DFT results

When Ni substituting for Ru in RuCoSi (P-62m) (11.1% Ni) is calculated with PBEsol, the length of lattice vector c is 2.728 Å, the ⟨d⟩ from the doped site to its 12 NNs is 2.522 Å and the ΔV/V (per-atom volumes) is -1.714 %.
When As₂NbO₁₀Ta (#99) is calculated with PBE (remark: doubtful), the length of lattice vector c is 4.061 Å.
When P_{O} (site 1 of 2) in NbO₈Si₂Y (#82) (1 in 16) is calculated with PBEsol, the length of lattice vector c is 11.26 Å, the mean nearest-neighbor distance d_NN of the dopant site is 1.775 Å and the ΔV/V (per-atom volumes) is 10.84 %.
When γ-SnF2 (P41212) is calculated with PBEsol (remark: doubtful), the length of lattice vector c is 8.184 Å, the mean NN distance is 2.126 Å and the shortest nearest-neighbor distance is 2.126 Å.
We ran PBE on Bi_{Cd} in CdK₂Se₄Si (#82) (1 in 4) (remark: doubtful) and found that its length of lattice vector c is 8.807 Å.
When P_{Ge} (6-fold site) in F₈Ge₃ (#14) (16.7% P) is calculated with r2SCAN+rVV10 (remark: doubtful: two programs disagree under rev-vdW-DF2), the length of lattice vector c is 12.66 Å.
Experimentally, BN (R3m) has a = 2.504, c = 10 Å (r-BN, 298 K, X-ray structural analysis). We ran r2SCAN+rVV10 on r-BN (remark: doubtful) and found that its length of lattice vector c is 9.759 Å.
When Br_{Se} (site 2 of 4) in Cd₃Hg₃S₂Se₄ (#156) (1 in 12) is calculated with r²SCAN (remark: doubtful: two programs disagree under PBEsol), the length of lattice vector c is 21.21 Å.
We ran PBE on Ba_{Cs} in Cs (#194) (1 in 36) (remark: doubtful) and found that its length of lattice vector c is 8.738 Å.
We ran PBE on Ge_{N} (site 2 of 2) in β-N₄Si₃ (#176) (1 in 16) and found that its length of lattice vector c is 2.954 Å, its ⟨d⟩ from the doped site to its 3 NNs is 2.315 Å and its ΔV/V (per-atom volumes) is 3.373 %.
We ran PBE on HfO₆Pb₂Sn (#38) (remark: doubtful) and found that its length of lattice vector c is 8.356 Å.
When GaSb (#129) is calculated with PBE (remark: doubtful), the length of lattice vector c is 5.098 Å.
Measurements on CoF2 (P42/mnm) find a = 4.7, c = 3.18 Å (rutile). When CoF2 (P42/mnm) is calculated with PBEsol (remark: doubtful), the length of lattice vector c is 3.167 Å.
When Bi substituting for Te in Sn2SSe2Te (P3m1) (under -1% of biaxial strain in the (0001) plane (on the ordered crystal's own axes), 1 in 4) is calculated with PBE+D3(BJ) (remark: doubtful), the length of lattice vector c is 12.14 Å and the ⟨d⟩ from the doped site to its 3 NNs is 3.221 Å.
We ran PBE on Cl₆CsRbSr₂ (#38) (remark: doubtful) and found that its length of lattice vector c is 14.63 Å.
We ran PBEsol on Pb_{Tl} in F₆PTl (#166) (under -1% of biaxial strain in the (0001) plane (on the ordered crystal's own axes), 1 in 4) and found that its length of lattice vector c is 15.34 Å, its ⟨d⟩ from the doped site to its 12 NNs is 3.127 Å and its ΔV/V (per-atom volumes) is 2.959 %.
When Bi_{Sn} in GeSe₄Sn (#164) (1 in 4) is calculated with PBE+D3(BJ) (remark: doubtful), the length of lattice vector c is 11.48 Å and the ΔV/V (per-atom volumes) is -0.450 %.
We ran PBEsol on Eu substituting for Lu (site 2 of 2) in Lu2NbVO8 (I-4) (1 in 4) (remark: doubtful) and found that its length of lattice vector c is 10.88 Å, its ⟨d⟩ from the doped site to its 8 NNs is 2.387 Å and its ΔV/V (per-atom volumes) is 1.837 %.
In the lab, HgS (P3221) shows a = 4.15, c = 9.51 Å (cinnabar). When cinnabar (HgS) (P3221) is calculated with r2SCAN+D3(BJ), the length of lattice vector c is 9.556 Å.
When Se_{Te} (site 1 of 5) in BiSSb₃Te₅ (#160) (1 in 20) is calculated with PBE+D3(BJ) (remark: doubtful), the length of lattice vector c is 58.45 Å.
When PtCoO2 (R-3m) is measured, c = 17.808 Å (delafossite 3R, 300 K, hexagonal setting, x-ray diffraction). We ran PBEsol on PtCoO2 (R-3m) (remark: doubtful) and found that its length of lattice vector c is 17.73 Å.
When Ag_{Cd} in hcp Cd (under +2% of biaxial strain in the (0001) plane, 6.25% Ag) is calculated with PBE (remark: doubtful), the length of lattice vector c is 5.457 Å and the ΔV/V (per-atom volumes) is -1.853 %.
When W_{Ti} in AlCoNiTi (#99) (12.5% W) is calculated with PBE (remark: doubtful), the length of lattice vector c is 6.313 Å.
We ran PBE on F substituting for O (next to 2 Zr) in HfZrO4 (P-4m2) (25% F) and found that its length of lattice vector c is 5.893 Å, its ⟨d⟩ from the doped site to its 2 NNs is 2.211 Å and its ΔV/V (per-atom volumes) is 10.47 %.
We ran PBEsol on Sn_{Al} in alpha-AlCl₄Cu (1 in 4) and found that its length of lattice vector c is 10.28 Å, its ⟨d⟩ from the doped site to its 4 NNs is 2.549 Å and its ΔV/V (per-atom volumes) is 5.889 %.
When Sn substituting for As (next to 1 Al and 3 Ga) in Ga2AlAs3 (Imm2) (under +0.75% of biaxial strain in the (001) plane, 1 in 15) is calculated with PBEsol (remark: doubtful), the length of lattice vector c is 5.688 Å.
We ran PBE on AgF₄KLi₂ (#82) (remark: doubtful) and found that its length of lattice vector c is 7.391 Å.
When O substituting for N (next to 6 Hf) in Hf3Zr2N5 (R-3m) (20% O) is calculated with PBE (remark: doubtful), the length of lattice vector c is 39.47 Å.
We ran PBE on GeS (#160) (remark: doubtful) and found that its length of lattice vector c is 9.890 Å.
We ran PBEsol on B substituting for Si in α-quartz SiO2 (P3221) (16.7% B) and found that its length of lattice vector c is 5.321 Å, its ⟨d⟩ from the doped site to its 4 NNs is 1.460 Å and its ΔV/V (per-atom volumes) is -6.393 %.
We ran r²SCAN on Si_{Al} in α-AlF₃ (#167) (1 in 8) (remark: doubtful) and found that its length of lattice vector c is 12.56 Å.
When La_{Zr} in HfO₈TiZr₂ (#111) (1 in 4) is calculated with PBEsol, the length of lattice vector c is 5.088 Å, the ⟨d⟩ from the doped site to its 8 NNs is 2.447 Å and the ΔV/V (per-atom volumes) is 7.037 %.